First-principles data

We ran r²SCAN on RhGeAs (space group #31) and found that its calculated band gap Eg is 0.00 eV. We ran VASP (PBEsol with hybrid band edges) on Ge, doped with 10^18 cm⁻³ Al, grown at 400 °C (remark: in holes, at the solubility limit) and found that its doping limit in cm⁻³ (log10) is 19.70. When PdBeF₄ (space group #15) is calculated with r²SCAN, the average volume per atom is 13.0 Å³ per atom. When Sn₃Ca (space group #221) (compare: mixture) is calculated with RPBE, the GGA-RPBE atomic volume is 28.25 Å³ per atom and the RPBE enthalpy of formation ΔHf at 0 K is -0.338 eV/atom. In experiments on Sn3Ca (Pm-3m), the volume is 26.49 Å³/atom (diffraction) and the formation enthalpy is -180 kJ/mol. When Ag₂Y (space group #139) is calculated with r²SCAN, the ΔEf is -0.32 eV/atom. As measured, Ag2Y (I4/mmm) has a formation enthalpy of -79.8 kJ/mol (high-temperature direct synthesis calorimetry). We ran our DFT code (r²SCAN) on SnS grown at 500 °C (anion share 0) with Na at a doping level of 10^19.6 cm⁻³ (remark: in holes, at the solubility limit) and found that its doping limit in cm⁻³ (log10) is 20.36. When Pt on Ru(0001) at 400 °C and 100 Pa with −1.5% applied strain is calculated with our DFT code (PBE) (remark: counted from water less hydrogen), the energy of oxygen in the adsorbed state is 1.93 eV. When Ni₄SiP (space group #174) is calculated with r²SCAN, the average volume per atom is 10.9 Å³ per atom.